{"formula": "Sc8Te (scandium telluride)", "sg": "P-62m, #189", "xc": "r²SCAN", "volume [Å³/atom]": 24.5}
{"formula": "Cs3RbF8 (cesium rubidium fluoride)", "sg": "Immm, #71", "xc": "HSE06", "volume [Å³/atom]": 21.3}
{"formula": "Al4AsPSb2", "sg": "C2, #5", "xc": "SevenNet-0 (machine-learned potential)", "volume [Å³/atom]": 25.6}
{"formula": "In2TiO3 (indium titanium oxide)", "sg": "Pnma, #62", "xc": "PBEsol", "volume [Å³/atom]": 17.1}
{"formula": "Hf5ZrSn2Ge (hafnium zirconium tin germanide)", "sg": "Amm2, #38", "xc": "SevenNet-0 (machine-learned potential)", "volume [Å³/atom]": 21.6}
{"formula": "Ni3Si", "sg": "I4/mmm", "xc": "PBEsol", "volume [Å³/atom]": 10.4}
{"formula": "BaCu2HfSe4", "sg": "I222", "xc": "HSE06", "volume [Å³/atom]": 27.5}
{"formula": "Fr2ThI6 (francium thorium iodide)", "sg": "P-3m1, #164", "xc": "PBEsol", "volume [Å³/atom]": 46.6}
{"formula": "Mn4Co2SnSi", "sg": "P-4m2", "xc": "PBEsol", "remark": "doubtful", "volume [Å³/atom]": 11.8}
{"formula": "ZnAlPS", "sg": "R3m, #160", "xc": "PET-MAD-S 1.6+D3(BJ) (machine-learned potential)", "volume [Å³/atom]": 19.7}
{"formula": "TeSe3O8", "sg": "Pm", "xc": "MACE-MPA-0+D3(BJ) (machine-learned potential)", "volume [Å³/atom]": 14.8}
{"formula": "Ba2Sr4TiO8", "sg": "I4/mmm", "xc": "HSE06", "volume [Å³/atom]": 18.0}
{"formula": "AuAlSe2 (gold aluminum selenide)", "sg": "C2/m, #12", "xc": "r2SCAN+SOC", "volume [Å³/atom]": 22.9}
{"formula": "vacancy-ordered double perovskite Cs2TeBr6", "sg": "Fm-3m", "xc": "PBEsol", "volume [Å³/atom]": 35.7, "experiment": "volume = 35.71 Å³/atom (diffraction)"}
{"formula": "MgZnSSe", "sg": "Cm", "xc": "PET-OMAD-S (machine-learned potential)", "volume [Å³/atom]": 22.5}
{"formula": "Ca-Rh-Cu compound Ca3RhCu", "sg": "Pmmn, #59", "xc": "r²SCAN", "volume [Å³/atom]": 25.4}
{"formula": "Sn3SiAs4S4", "sg": "P1", "xc": "vdW-DF2", "remark": "doubtful: it relaxed to a cell whose proportions differ from the given one's by over 8%", "volume [Å³/atom]": 30.1}
{"formula": "Mn4Co4Si3Ge", "sg": "Pm", "xc": "PBEsol", "volume [Å³/atom]": 11.7}
{"formula": "Mg-Zr-Zn compound Mg2Zr2Zn", "sg": "I4/mmm, #139", "xc": "r²SCAN", "volume [Å³/atom]": 20.6}
{"formula": "Sr4CaTe5 (strontium calcium telluride)", "sg": "I4/mmm, #139", "xc": "HSE06", "volume [Å³/atom]": 36.6}
{"formula": "famatinite-type Cu3SbSe4", "xc": "PET-OMAD-S (machine-learned potential)", "volume [Å³/atom]": 22.1, "experiment": "volume = 22.59 Å³/atom (diffraction)"}
{"formula": "HPbOI", "sg": "C2/m", "xc": "r2SCAN+rVV10", "volume [Å³/atom]": 21.4, "experiment": "HPbOI (Pnma): volume = 21.56 Å³/atom (diffraction)"}
{"formula": "ScAg3Zn2", "sg": "P63/mmc", "xc": "PBEsol", "volume [Å³/atom]": 16.8}
{"formula": "Rh4Ni5", "sg": "I4/mmm", "xc": "SevenNet-0 (machine-learned potential)", "volume [Å³/atom]": 12.5}